Simulation summary

GeScTe3 [P2_1/m, monoclinic] | r2SCAN+rVV10 | volume 29.6 Å³ per atom
FeNi [I4_1/amd, tetragonal] | rev-vdW-DF2 | net magnetic moment 1.64 μB per atom [expt.: FeNi (alloy, Fm-3m): saturation moment per atom 1.64 μB (magnetic induction)]
NiAgCu2 [P4/mmm], Al substituting for Ni, 1 in 8 | DFT (r2SCAN) | lattice constant a 2.697 Å | lattice constant c 7.002 Å | mean distance from the doped site to its 12 nearest neighbours 2.557 Å | change in volume per atom 0.916 %
(001)-oriented LiS2Y surface [I4_1/amd, tetragonal], d_slab = 11.0 Å | WC | calculated band gap 1.62 eV
Mn3Co4Si [I4/mmm], Ni substituting for Mn (site 1 of 2), 1 in 12 | DFT-PBEsol | lattice constant a 3.957 Å | lattice constant c 11.14 Å | mean distance from the doped site to its 8 nearest neighbours 2.394 Å | change in volume per atom -0.269 %
ordered In0.2Al0.8As0.2Sb0.8 [R3m, rhombohedral], neutral Sb-site vacancy (site 2 of 4), periodic cell with 70 atoms | DFT-PBEsol (remark: doubtful) | net spin moment of the cell 0.427 μB | largest spin moment on one atom 0.043 μB
AgBa6N [R-3, rhombohedral] | hybrid DFT (HSE06) | density of states within about 0.4 eV of the Fermi level 0.890 states/eV per atom
MoPd12 [Im-3, cubic] | hybrid DFT (HSE06) | density of states within about 0.4 eV of the Fermi level 0.747 states/eV per atom
BaMgAg2In [I-4m2], (100) surface, 9.0 Å film | r2SCAN+SOC (remark: doubtful: it includes the strain energy of another functional's geometry) | surface energy 0.70 J/m²
MnNiO8Se2 [P-3m1, trigonal] | DFT (r2SCAN) (remark: not the ground state) | lattice constant a 5.352 Å | lattice constant c 6.160 Å
Si2PN [P2/m] | DFT (r2SCAN) | onset of strong absorption (10 per μm) 2.086 eV | reflectance at 589 nm 31.66 % | refractive index at 589 nm 3.500 | extinction coefficient at 589 nm 0.487 | refractive index at 193 nm 2.346 | extinction coefficient at 193 nm 1.914
LiNbO3-type LiO3Ta, Zn-for-Ta substitution, 1 in every 8 substituted | r2SCAN+rVV10 | net spin moment of the cell 3 μB | largest spin moment on one atom 0.777 μB
ordered LaCuGe0.5Sn0.5 [P-6m2, hexagonal] | r2SCAN+SOC | density of states within about 0.4 eV of the Fermi level 0.423 states/eV per atom
(100)-oriented CuS2Y surface [Pnma, orthorhombic], d_slab = 19.9 Å | SOGGA | ionization potential 5.38 eV
(110)-oriented AuCrPd3 surface [C2/c, monoclinic], d_slab = 8.6 Å | DFT-PBEsol (remark: not the ground state) | surface energy 1.74 J/m²
Ga2OSi [Fdd2, orthorhombic] | DFT (r2SCAN) (remark: doubtful: a label or description may not fit the structure that was computed) | lattice constant a 7.113 Å | lattice constant b 7.119 Å